hybrid DFT (HSE06) run on YAgCu intermetallic [I4mm, no. 107] (remark: without LO-TO splitting) finished: highest Γ-point phonon frequency = 182 cm⁻¹
DFT (r2SCAN) run on indium bismuth oxide (InBiO₂) [P6₃/mmc, no. 194], (112̄0) plane strained biaxially by -1.2% (remark: without LO-TO splitting) finished: highest Γ-point phonon frequency = 545 cm⁻¹
DFT (PBEsol) run on ScAlN2 [P4/mmm], -2.4% biaxial strain in the (001) plane (remark: without LO-TO splitting) finished: highest Γ-point phonon frequency = 613 cm⁻¹
DFT (PBEsol) run on Mo2Si3C5 [R3m], +2% biaxial strain in the (0001) plane (remark: without LO-TO splitting) finished: highest Γ-point phonon frequency = 817 cm⁻¹
hybrid DFT (HSE06) run on barium silver tin sulfide (BaAg₂SnS₄) [I222, no. 23], uniaxial strain ε = -2.4% along [010] (remark: without LO-TO splitting) finished: highest Γ-point phonon frequency = 358 cm⁻¹
SevenNet-0 (machine-learned potential) run on Ta₂Mo₃ intermetallic [I4/mmm, no. 139] (remark: without LO-TO splitting) finished: highest Γ-point phonon frequency = 173 cm⁻¹
PET-OMat-S (machine-learned potential) run on AlB₃N₄ [P4̄m2, no. 115] (remark: without LO-TO splitting) finished: highest Γ-point phonon frequency = 1138 cm⁻¹
hybrid DFT (HSE06) run on WPd₃ intermetallic [P6₃/mmc, no. 194], at the lattice parameters of WRh₃ (remark: without LO-TO splitting) finished: highest Γ-point phonon frequency = 256 cm⁻¹
DFT (r2SCAN) run on GaVO4 [Cmcm] (remark: without LO-TO splitting) finished: highest Γ-point phonon frequency = 963 cm⁻¹
hybrid DFT (HSE06) run on Mg2Hg2SSe3 [P3m1], -1% biaxial strain in the (10-10) plane (remark: without LO-TO splitting) finished: highest Γ-point phonon frequency = 351 cm⁻¹
hybrid DFT (HSE06) run on Si₄C₃Ge [Pmm2, no. 25], at a pressure of 6 GPa (remark: doubtful: the cell isn't fully relaxed; without LO-TO splitting) finished: highest Γ-point phonon frequency = 851 cm⁻¹
hybrid DFT (HSE06) run on lithium strontium antimonide (Li₄SrSb₂) [R3̄m, no. 166], sheared by +3% between the [11̄00] and [0001] axes (remark: without LO-TO splitting) finished: highest Γ-point phonon frequency = 393 cm⁻¹
PET-OMat-S (machine-learned potential) run on B2 MnNi [Pm3̄m, no. 221], uniaxial strain ε = +4.5% along [001] (remark: without LO-TO splitting) finished: highest Γ-point phonon frequency = 246 cm⁻¹
DFT (PBEsol) run on magnesium zinc potassium fluoride (MgZnK₂F₆) [Fm3̄m, no. 225], at the lattice parameters of MgZnTl₂F₆ (remark: without LO-TO splitting) finished: highest Γ-point phonon frequency = 470 cm⁻¹
DFT (PBEsol) run on Sc₂Se₂Te [Immm, no. 71] (remark: without LO-TO splitting) finished: highest Γ-point phonon frequency = 253 cm⁻¹
GFN1-xTB (tight binding) run on hexagonal diamond tin [P6₃/mmc, no. 194], (0001) plane strained biaxially by -1.5% (remark: without LO-TO splitting) finished: highest Γ-point phonon frequency = 228 cm⁻¹; vs lab value: unstrained Sn (beta-Sn, body-centred tetragonal, I41/amd): highest zone-centre phonon = 125.1 cm⁻¹ (300 K, Raman scattering)
HSE06+D3(BJ) run on Ti₂CCl₂ MXene (remark: without LO-TO splitting) finished: highest Γ-point phonon frequency = 648 cm⁻¹
MACE-MPA-0 (machine-learned potential) run on iron copper sulfide (FeCu₄S₄) [I4̄2m, no. 121], uniaxial strain ε = +2% along [001] (remark: without LO-TO splitting) finished: highest Γ-point phonon frequency = 331 cm⁻¹
hybrid DFT (HSE06) run on Mg4RhPd [P4/mmm] (remark: without LO-TO splitting) finished: highest Γ-point phonon frequency = 327 cm⁻¹
DFT (r2SCAN) run on fluorite-type platinum dialuminide [Fm3̄m, no. 225], uniaxial strain ε = -2.4% along [001] (remark: without LO-TO splitting) finished: highest Γ-point phonon frequency = 321 cm⁻¹
PET-MAD-S 1.6 (machine-learned potential) run on SrCsH₂F [P4/mmm, no. 123], at a pressure of 1.5 GPa (remark: without LO-TO splitting) finished: highest Γ-point phonon frequency = 1166 cm⁻¹
r²SCAN+D4 run on Be₂CdS₂Se [Imm2, no. 44] (remark: without LO-TO splitting) finished: highest Γ-point phonon frequency = 566 cm⁻¹
r²SCAN+D3(BJ) run on As4S3O [P1], +3% biaxial strain in the (001) plane (remark: without LO-TO splitting) finished: highest Γ-point phonon frequency = 508 cm⁻¹
DFT (PBEsol) run on InHf₄B₂P [P6̄m2, no. 187] (remark: without LO-TO splitting) finished: highest Γ-point phonon frequency = 568 cm⁻¹